## cuprous aluminate (I-42d)
SevenNet-0 (machine-learned potential) results
remark: without LO-TO splitting
top optical phonon: 734 cm⁻¹
observed: CuAlO2 (delafossite 3R, R-3m): highest zone-centre phonon 773 cm⁻¹ (powder, 300 K, Raman spectroscopy)

## Fe2Pt (R32)
r2SCAN+rVV10 results
computed band gap: 0.0 eV

## Sr2TiRuO6 (P4/mmm), 4 GPa
DFT-PBE results
density of states within about 0.2 eV of the Fermi level: 0.338 states/eV per atom

## GeMn3CoO7 (P63)
PBE+U results
net moment: 1.2 μB per atom

## silica (Ima2), ε_biax = +1.6% in the (001) plane, all other strains zero
DFT-PBEsol results
mean distance to the nearest neighbour: 1.620 Å
shortest distance from Si to its first shell of neighbours: 1.617 Å
longest distance from Si to its first shell of neighbours: 1.630 Å

## GeSi4C4Sn (P3m1), -2% (10-10) biaxial strain
GFN1-xTB (tight binding) results
computed band gap: 0.0 eV

## ilmenite CdSnO3 (R-3)
DFT (LDA) results
remark: doubtful: it includes the strain energy of another functional's geometry
energy relative to the Cm structure: -114.2 meV/atom

## Na2H3 (R-3c)
DFT (r2SCAN) results
density of states within about 0.2 eV of the Fermi level: 0.437 states/eV per atom

## HfTiS4 (P2/m)
PBE+D3(BJ) results
volume: 20 Å³ per atom

## In2Ga3AsN4 (P1), +2.4% [001] uniaxial strain
DFT (r2SCAN) results
mean electron mass: 0.06 electron masses

## cubic CsPbCl3 (Pm-3m), +1.6% biaxial strain in the (111) plane, other dimensions held
PET-OMat-S (machine-learned potential) results
energy relative to the unstrained cell: 2.737 meV/atom
mean in-plane stress, positive in tension: 0.700 GPa

## zinc-blende SiGe (F-43m)
DFT (r2SCAN) results
volume: 21 Å³ per atom

## Ta2MoC3 (I4/mmm)
PET-OMat-S (machine-learned potential) results
remark: without LO-TO splitting
top optical phonon: 659 cm⁻¹

## L12 MnNi3, +2% [111] uniaxial strain
MEAM (force field) results
volume: 11 Å³ per atom
observed: unstrained MnNi3 (Pm-3m): volume 11.60 Å³/atom (diffraction)

## AgAs3 (Pm-3m)
DFT (LDA) results
density of states within about 0.2 eV of the Fermi level: 0.636 states/eV per atom

## alpha-titanium, ε_biax = -2.4% in the (10-10) plane, all other strains zero
GFN1-xTB (tight binding) results
energy relative to the unstrained cell: 21.91 meV/atom
mean in-plane stress, positive in tension: -9.204 GPa